Computed values

tetragonal PdTl2SiS4 (I4/mcm) by r2SCAN+rVV10 => atomic volume 23.1 A^3/atom
tetragonal AlPt4MgSi (P4/mmm) by PBEsol => atomic volume 14.9 A^3/atom
hexagonal Al3BC3 (P63/mmc) by r²SCAN => atomic volume 11.3 A^3/atom
tetragonal BaNaOI (P4/nmm) by rev-vdW-DF2 => atomic volume 29.5 A^3/atom
monoclinic HgLiO (C2/m) by rev-vdW-DF2 => atomic volume 18.3 A^3/atom
AcAgSb2 (P4/nmm) by r2SCAN+rVV10 => atomic volume 28.3 A^3/atom
zinc-blende CdTe (F-43m) by r²SCAN => atomic volume 35.2 A^3/atom; vs experimental value: volume = 34.01 Å³/atom (diffraction)
orthorhombic AlScSe3 (Cmc21) by rev-vdW-DF2 => atomic volume 24.9 A^3/atom
SrCdPb6 (Fm-3m) by PBE => atomic volume 31.4 A^3/atom
hexagonal HgNaP (P63/mmc) by r2SCAN+rVV10 => atomic volume 22.3 A^3/atom
rhombohedral Cs3Cl2 (R-3m) by rev-vdW-DF2 => atomic volume 53.6 A^3/atom
orthorhombic HgCuSI (Pna21) by HSE06 => atomic volume 27.1 A^3/atom; vs experimental value: volume = 26.11 Å³/atom (diffraction)
TcAlSi (P4/nmm) by r2SCAN+rVV10 => atomic volume 13.3 A^3/atom
tetragonal SnAlRb (P4/nmm) by r²SCAN => atomic volume 32.3 A^3/atom
YZrN2 (R-3m) by r²SCAN => atomic volume 13.2 A^3/atom
tetragonal Tl3SI (P4mm) by r²SCAN => atomic volume 37.2 A^3/atom
Zr2Si2SbTe (P4mm) by r²SCAN => atomic volume 20.7 A^3/atom
tetragonal BiAc5S4 (I4/m) by r2SCAN+rVV10 => atomic volume 30.6 A^3/atom
chalcopyrite AlCuS2 by r²SCAN => atomic volume 18.4 A^3/atom; vs experimental value: volume = 18.38 Å³/atom (diffraction)
orthorhombic MnTiAs (Pnma) by r²SCAN => atomic volume 14.6 A^3/atom
cubic NiFeMnV (F-43m) by r²SCAN => atomic volume 12.3 A^3/atom
tetragonal ZrCaAs (I4/mmm) by r2SCAN+rVV10 => atomic volume 23.0 A^3/atom
orthorhombic Al4ZnNi2La (Immm) by PBEsol => atomic volume 16.6 A^3/atom
rhombohedral Hf3Ba5Sb2O15 (R3m) by r²SCAN => atomic volume 14.9 A^3/atom